In the lab, LaSb (Fm-3m) shows a volume of 33.93 Å³/atom (diffraction). Calculations on LaSb (P6$_{3}$/mmc, hexagonal) with r2SCAN+rVV10 yield a volume of 42.9 Å³ per atom. With r²SCAN, we obtain for Ta$_{32}$BeSr$_{7}$O$_{88}$ (C2, monoclinic) (NSP calculation) a volume of 13.1 Å³ per atom. With r²SCAN, we obtain for HfSrO$_{3}$ (Pnma, orthorhombic) a volume of 13.6 Å³ per atom. Calculations on X2-Sc$_{2}$SiO$_{5}$ with HSE yield a volume of 11.8 Å³ per atom. With r2SCAN+rVV10, we obtain for HgCdSeS (R3m) a volume of 27.0 Å³ per atom. With r²SCAN, we obtain for Pt$_{3}$Mo$_{8}$Ti$_{11}$Sc$_{2}$B$_{24}$ (Pmmm, orthorhombic) a volume of 10.4 Å³ per atom. Calculations on FeAsP (P2$_{1}$2$_{1}$2$_{1}$, orthorhombic) with r²SCAN yield a volume of 13.8 Å³ per atom. With r²SCAN, we obtain for Ta$_{2}$Cs$_{3}$As$_{4}$O$_{12}$Cl (P2$_{1}$/m, monoclinic) a volume of 20.6 Å³ per atom. Measurements on Cd3Al2Si3O12 (Ia-3d) find a volume of 10.16 Å³/atom (diffraction). With r²SCAN, we obtain for Cd3Al2Si3O12 (Ia-3d) a volume of 10.3 Å³ per atom. With r²SCAN, we obtain for TiTa4N5 (R-3m) a volume of 10.5 Å³ per atom. With r2SCAN+U, we obtain for Cr$_{2}$NiO$_{7}$ (R-3, rhombohedral) a volume of 14.4 Å³ per atom. With r²SCAN, we obtain for Al$_{4}$Zn$_{4}$Mg$_{4}$Ag$_{3}$LiO$_{16}$ (P1, triclinic) a volume of 12.0 Å³ per atom. Calculations on TlGaO2 (P-1) with r²SCAN yield a volume of 15.3 Å³ per atom. With r2SCAN+rVV10, we obtain for In$_{14}$Ba$_{13}$OSe$_{12}$ (Cm, monoclinic) a volume of 32.3 Å³ per atom. Experimentally, Sr3P2O8 (R-3m) has a volume of 12.69 Å³/atom (diffraction). Calculations on alpha-Sr$_{3}$P$_{2}$O$_{8}$ with r²SCAN yield a volume of 12.8 Å³ per atom. With r²SCAN, we obtain for HfCa$_{2}$O$_{4}$ (Pmc2$_{1}$, orthorhombic) a volume of 13.8 Å³ per atom. With r²SCAN, we obtain for Al$_{11}$Zn$_{10}$Cu$_{2}$Pd$_{24}$Ta (P-3m1, trigonal) a volume of 14.1 Å³ per atom. In the lab, NaSi (C2/c) shows a volume of 24.23 Å³/atom (293 K, diffraction). With r²SCAN, we obtain for NaSi (C2/c, monoclinic) a volume of 23.4 Å³ per atom. With r2SCAN+rVV10, we obtain for Ge12O3N14 (Cm) a volume of 13.4 Å³ per atom. With r²SCAN, we obtain for MgLiSiS (R-3m, rhombohedral) a volume of 19.6 Å³ per atom. With r²SCAN, we obtain for Be$_{13}$Ba (P-3, trigonal) a volume of 11.2 Å³ per atom. With r²SCAN, we obtain for Zr$_{3}$Ca$_{2}$Ge$_{4}$ (P4$_{1}$2$_{1}$2, tetragonal) a volume of 21.5 Å³ per atom. Calculations on ZrInCuSe$_{2}$S (Cmcm, orthorhombic) with r2SCAN+rVV10 yield a volume of 21.8 Å³ per atom. Calculations on PaAs (Fm-3m, cubic) with r²SCAN yield a volume of 24.2 Å³ per atom. With r²SCAN, we obtain for Cu$_{3}$Y$_{8}$LiP$_{4}$O$_{8}$ (P-3m1, trigonal) a volume of 15.3 Å³ per atom. With HSE, we obtain for ilmenite-type NiMnO3 (R-3) a volume of 9.4 Å³ per atom. With r2SCAN+rVV10, we obtain for Ca2Ag5Bi5Ge5(OH)Se16F (P21/m) a volume of 22.5 Å³ per atom. Calculations on Au$_{2}$Ba$_{3}$ (R-3, rhombohedral) with r²SCAN yield a volume of 38.1 Å³ per atom. Calculations on Ta$_{2}$Te$_{2}$O$_{11}$ (C2/c, monoclinic) with r²SCAN yield a volume of 11.8 Å³ per atom. Calculations on SnPtTe (Pbca, orthorhombic) with r²SCAN yield a volume of 23.8 Å³ per atom. Calculations on Be$_{7}$MgGe$_{8}$N$_{16}$ (P1, triclinic) with r2SCANh yield a volume of 9.4 Å³ per atom. With r2SCAN+rVV10, we obtain for AgSmTe$_{2}$ (P-42$_{1}$m, tetragonal) a volume of 30.5 Å³ per atom.